## trigonal CaRhO₆Br [P312]
DFT-PBEsol results
lowest zone-center optical phonon frequency (negative if imaginary): 173.0 1/cm

## monoclinic BaSr₅Ga₆ [Cm]
SOGGA11 results
remark: doubtful
formation energy referenced to the R-3m phases of BaGa and SrGa: 2.553 meV atom⁻¹

## rhombohedral zinc cyanamide [R-3m]
GW (G₀W₀@r2SCAN) results
calculated bandgap energy: 3.91 eV
expt.: ZnCN2 (I-42d): band gap = 4.32 eV (indirect gap)

## HfTiNbZn [P4mm]
hybrid DFT (HSE06) results
N(E) within ~0.2 eV of EF: 0.942 states/eV per atom
Fermi-surface average of vF: 3.727 10⁵ m/s